{"compound": "zirconium chromium selenide (ZrCr₂Se)", "space_group": "Cmcm, No. 63", "method": "BEEF-vdW", "remark": "not the ground state; doubtful", "electronic density of states near the Fermi level (within about 0.4 eV) [states/eV per atom]": 0.778}
{"compound": "UPS", "space_group": "P4/nmm, No. 129", "method": "PBEsol", "volume [A^3/atom]": 18, "measured": "volume 19.34 Å³/atom (diffraction)"}
{"compound": "V2CSn MAX phase", "space_group": "P63/mmc", "method": "PET-MAD-S 1.6 (machine-learned potential)", "volume [A^3/atom]": 13}
{"compound": "InSb₂Se", "system": "atomically thin sheet, bilayer, parallel stacking, Sb over Sb", "method": "mBEEF", "remark": "doubtful", "vacuum work function [eV]": 5.5}
{"compound": "CaMgGeSiN4", "space_group": "I-4", "system": "1 + 1 superlattice", "method": "r2SCAN", "remark": "doubtful", "hole conductivity effective mass (directional harmonic mean) [m0]": 1.363}
{"compound": "Sc3BiS2", "space_group": "Immm", "method": "MGGAC", "electronic density of states near the Fermi level (within about 0.4 eV) [states/eV per atom]": 0.506}
{"compound": "Ni2Pd2Au", "space_group": "Pmmm", "system": "1 + 1 superlattice", "method": "HSE06", "remark": "doubtful: it includes the strain energy of another functional's geometry", "E_form [eV/atom]": -0.2}
{"compound": "indium niobium vanadium oxide (In₂NbVO₈)", "space_group": "Amm2, No. 38", "system": "(1+1) SL", "method": "PBEsol", "E_form [eV/atom]": -2.2}
{"compound": "YbPdPtPb intermetallic", "space_group": "P4/mmm, No. 123", "system": "(3+3) SL", "method": "PBEsol", "remark": "doubtful: two programs disagree under PBEsol", "volume [A^3/atom]": 19}
{"compound": "LuVCo₄ intermetallic", "space_group": "F4̄3m, No. 216", "method": "PBEsol", "remark": "doubtful", "E_form [eV/atom]": -0.1}
{"compound": "RuNi intermetallic", "space_group": "P4/nmm, No. 129", "method": "r2SCAN", "volume [A^3/atom]": 12}
{"compound": "magnesium zinc carbide (MgZnC)", "space_group": "P4/nmm, No. 129", "system": "(1+1) SL", "method": "B3LYP", "energy at which optical absorption first reaches 10 per micrometre [eV]": 3.281, "reflectance R at λ = 589 nm [%]": 26.94, "refractive index at 589 nm": 3.158, "extinction coefficient κ (λ = 589 nm)": 0.040, "refractive index at 193 nm": 2.354, "extinction coefficient κ (λ = 193 nm)": 1.806}
{"compound": "V2MnAl", "space_group": "P42/mmc", "method": "PBEsol", "volume [A^3/atom]": 12}
{"compound": "In3AsSb2", "space_group": "F222", "method": "PBEsol", "E_form [eV/atom]": 0.0}
{"compound": "LaCmBr₆", "space_group": "P6̄, No. 174", "method": "r2SCAN", "largest atomic spin magnetic moment [μB]": 6.545}
{"compound": "scheelite-type barium tungstate", "method": "r2SCAN", "remark": "doubtful", "electron effective mass m* [m0]": 1.72}
{"compound": "Cu₅Au₅Sn₂ intermetallic", "space_group": "P2₁, No. 4", "system": "(2+2) SL", "method": "r2SCAN", "E_form [eV/atom]": 0.0}
{"compound": "Lu6Al2CO", "space_group": "P4/mmm", "system": "1 + 1 superlattice", "method": "PBEsol", "θD from elastic constants [K]": 334.3}
{"compound": "In4Bi", "space_group": "P-3m1", "method": "WC+SOC", "remark": "doubtful: differences from other cells or methods may come from unequal k-meshes, smearings or other settings", "electronic density of states near the Fermi level (within about 0.4 eV) [states/eV per atom]": 0.471}
{"compound": "B₂AsP", "space_group": "P4̄m2, No. 115", "system": "(3+3) SL", "method": "mBJ", "hole conductivity effective mass (directional harmonic mean) [m0]": 0.305, "median energy of optical excitations [eV]": 6.496}
{"compound": "CoRhPt₄ intermetallic", "space_group": "Cmmm, No. 65", "system": "(1+1) SL", "method": "r2SCAN", "computed electronic band gap [eV]": 0.0}
{"compound": "Cr3Si-type Nb₃Sb", "method": "MS-B86bl", "volume [A^3/atom]": 18, "measured": "volume 18.24 Å³/atom (diffraction)"}
{"compound": "CaF2-type platinum dialuminide", "method": "MS-B86bl", "electronic density of states near the Fermi level (within about 0.4 eV) [states/eV per atom]": 0.389}
{"compound": "YNi₄In intermetallic", "space_group": "F4̄3m, No. 216", "method": "LDA", "electronic density of states near the Fermi level (within about 0.4 eV) [states/eV per atom]": 0.783}
{"compound": "K₂CAs₂", "space_group": "C2/m, No. 12", "method": "LDA", "remark": "doubtful: it includes the strain energy of another functional's geometry", "E_form [eV/atom]": 0.1}
{"compound": "Ti₂TaNbBi₂ intermetallic", "space_group": "P4mm, No. 99", "system": "(1+1) SL", "method": "rSCAN", "remark": "doubtful: the average over energy may be far from the value at the Fermi level itself, and can even change the other way", "electronic density of states near the Fermi level (within about 0.4 eV) [states/eV per atom]": 0.632}
{"compound": "SrPd2Al", "space_group": "Pmmn", "method": "r2SCAN", "unit-cell parameter a [Å]": 4.283, "b [Å]": 6.941, "c [Å]": 5.965, "crystal density [g/cm3]": 6.132, "nearest-neighbor distance averaged over all atoms [Å]": 2.720, "mean separation ⟨d⟩ between strontium and its 14 closest neighbors [Å]": 3.464}
{"compound": "La₂Pd₄Sb₂AsP", "space_group": "P2₁/m, No. 11", "system": "(2+2) SL", "method": "HISS+SOC", "electronic density of states near the Fermi level (within about 0.4 eV) [states/eV per atom]": 0.272}
{"compound": "δ-AuSn", "method": "PBEsol", "electronic density of states near the Fermi level (within about 0.4 eV) [states/eV per atom]": 0.337, "Hill-averaged shear modulus GH [GPa]": 23.29, "Hill-averaged Young's modulus [GPa]": 64.33, "elastic stiffness coefficient c11 [GPa]": 111.0, "elastic stiffness coefficient c12 [GPa]": 82.93, "elastic stiffness coefficient c13 [GPa]": 65.77, "measured": "Young's modulus 87 GPa (δ, bulk specimen, nanoindentation)"}
{"compound": "nickel gallium telluride (Ni₃GaTe₂)", "system": "atomically thin sheet, 2L, θ = 180°, Te atop Ni", "method": "HISS", "remark": "doubtful", "vacuum work function [eV]": 4.7}
{"compound": "GdDyH6", "space_group": "P-6m2", "system": "1 + 1 superlattice", "method": "PBEsol", "total magnetic moment per atom [μB/atom]": 1.5}
{"compound": "strontium antimonide (SrSb₂)", "space_group": "P2₁/m, No. 11", "method": "PBEsol", "electronic density of states near the Fermi level (within about 0.4 eV) [states/eV per atom]": 0.295}